| formula | space group | system | observed | functional | remark | result |
|---|---|---|---|---|---|---|
| IrMg3Sc4 | P4/mmm | - | - | DFT (PBEsol) | doubtful | maximum site-projected spin moment 0.036 Bohr magnetons |
| SnY | P2_1/m | - | - | DFT (r2SCAN) | - | atomic volume 28 Å3/atom |
| LiMgH3 | R3c | - | - | DFT (PBEsol) | - | ΔE_f -0.3 eV atom⁻¹ |
| AlInN4Sc2 | Cmmm | - | - | DD-r²SCANH | - | calculated direct band gap 2.002 eV |
| K2ScInO4 | P2/m | - | - | DFT (PBEsol) | - | electron effective mass 0.36 m0 |
| K6Cd3O | C2/m | - | - | DFT (r2SCAN) | without LO-TO splitting | highest phonon wavenumber at q = 0 (without LO–TO splitting) 278 cm^-1 |
| GeSb2Te4 | R3m | +0.75% shear strain between [1-100] and [0001] | - | r²SCAN+rVV10 | - | total energy per atom referenced to zero strain 0.073 meV/atom; σ_shear 0.110 GPa |
| AsPdY | F-43m | on the lattice of YPdSb | - | hybrid DFT (HSE06) | - | calculated electronic band gap 0.2 eV |
| SrCu2P4 | I4/mmm | - | - | DFT (r2SCAN) | - | phonon-limited basal-plane resistivity at 300 K 59.47 micro-ohm cm; phonon-induced electrical resistivity in the c direction at 300 K 90.35 micro-ohm cm; dimensionless electron–phonon coupling λ_el-ph 0.471; conduction-electron mean free path at 300 K 7.663 nm |
| VPd2Ag | Fmmm | - | - | PET-OMat-S (machine-learned potential) | - | Hill shear modulus 63.96 GPa; Young's modulus (Voigt–Reuss–Hill average) 166.2 GPa; ω_max(Γ) of the simulation cell 216.5 cm^-1; Poisson's ratio (Voigt–Reuss–Hill average) 0.299; polycrystalline longitudinal elastic wave velocity v_l 4.716 km/s; shear sound speed (polycrystalline) 2.523 km/s |
| AgPtW | P4/nmm | -1.2% biaxial strain in the (001) plane | - | PET-OMat-S (machine-learned potential) | - | total energy per atom referenced to zero strain 4.888 meV/atom; average in-plane stress (σ_xx + σ_yy)/2 (tensile > 0) -4.058 GPa |
| chalcopyrite As2MgSn | - | - | - | hybrid DFT (HSE06) | - | calculated electronic band gap 1.3 eV |
| AlCl4Cu | I-4 | - | AlCl4Cu (P-42c): optical gap = 4.3 eV (powder, diffuse reflectance edge) | SG4 | - | calculated direct band gap 2.925 eV |
| α-Ti | - | -1% uniaxial strain along [11-20] | - | PBEsol+DMFT | - | largest screened d-shell local moment in the paramagnetic phase 0.150 Bohr magnetons; max. instantaneous d moment 1.679 Bohr magnetons; quasi-particle mass in units of the bare band mass 1.216 |
| ILa2O4Tm | P4/mmm | - | - | DFT (PBEsol) | - | atomic volume 19 Å3/atom |
| Ba2S2Se2Ta | I4/mmm | - | - | rMS-RPBEl | - | atomic volume 28 Å3/atom |
| N6Nb5Ti | R32 | - | - | DFT (PBEsol) | without LO-TO splitting | highest phonon wavenumber at q = 0 (without LO–TO splitting) 628 cm^-1 |
| Bi2O11Ti4 | C2/m | -1% uniaxial strain along [010] | - | PET-OMAD-S (machine-learned potential) | - | total energy per atom referenced to zero strain 0.926 meV/atom; longitudinal stress in uniaxial tension (+) or compression (−) -2.383 GPa |
| Mg2Cd2Hg2TeS5 | C2 | -3% uniaxial strain along [010] | - | DFT (LDA) | - | calculated direct band gap 0.625 eV |
| RuPd2NiGe2 | P-4m2 | - | - | DFT (PBEsol) | - | C33 302.8 GPa; C44 36.98 GPa; Drude ħω_p (rms average over x, y and z) 3.773 eV; intraband plasma energy for polarisation parallel to the basal plane 4.091 eV; Drude plasma energy ħω_p along the c axis 3.037 eV; orientation-averaged ρλ product 11.46 10⁻¹⁶ Ω m² |
| InLaPt2Al2 | P-3m1 | - | - | SevenNet-l3i5 (machine-learned potential) | - | C44 21.46 GPa; Poisson's ratio (Voigt–Reuss–Hill average) 0.389; polycrystalline longitudinal elastic wave velocity v_l 3.726 km/s; shear sound speed (polycrystalline) 1.587 km/s; θ_D^el 195.8 K |
| WMo2O8 | P-3m1 | - | - | vdW-DF-cx | - | ΔE_f -2.1 eV atom⁻¹ |
| Ag2B2S2SeTe | C2 | +3.6% biaxial strain in the (001) plane | - | DFT (r2SCAN) | - | low-frequency dielectric constant 12 |
| LiSScTe | P3m1 | - | - | DFT (PBEsol) | - | C13 27.83 GPa; C33 70.27 GPa; C44 3.71 GPa; Poisson's ratio (Voigt–Reuss–Hill average) 0.374 |
| ClCs3I2 | P-3m1 | - | - | TM | - | ΔE_f -1.9 eV atom⁻¹ |
| As2Ga3InSb2 | R3m | +3% biaxial strain in the (11-20) plane | - | PET-OMat-S (machine-learned potential) | - | atomic volume 30 Å3/atom |
| Al4InPSb4 | R3m | - | - | HISS | - | atomic volume 28 Å3/atom |
| MoO3-II | - | +4.5% biaxial strain in the (001) plane, other dimensions held | - | r²SCAN+rVV10 | - | total energy per atom referenced to zero strain 33.90 meV/atom; average in-plane stress (σ_xx + σ_yy)/2 (tensile > 0) 8.198 GPa |
| CaMg2Sb2 | P-3m1 | at 6 GPa | CaMg2Sb2 (P-3m1) at ambient pressure: longitudinal speed of sound = 4.33 km/s (polycrystal), transverse speed of sound = 2.716 km/s (polycrystal) | PET-OMAD-S (machine-learned potential) | - | C44 40.91 GPa; Poisson's ratio (Voigt–Reuss–Hill average) 0.278; polycrystalline longitudinal elastic wave velocity v_l 4.912 km/s; shear sound speed (polycrystalline) 2.722 km/s; θ_D^el 310.3 K |
| As2BaCu4 | R-3m | - | a = 4.234, c = 24.475 Å (diffraction) | DFT (r2SCAN) | - | lattice parameter a 4.186 Å; lattice parameter c 24.73 Å; D_calc 7.186 g/cm^3; average nearest-neighbor distance ⟨d_NN⟩ 2.565 Å |
| Ba2I6KTl | R3 | - | - | PET-MAD-S 1.6 (machine-learned potential) | - | lowest Γ-point phonon frequency excluding acoustic modes (imaginary reported as negative) 18.84 cm^-1 |
| AcCsTe2 | P6_3/mmc | - | - | DFT (PBEsol) | without LO-TO splitting | highest phonon wavenumber at q = 0 (without LO–TO splitting) 132 cm^-1 |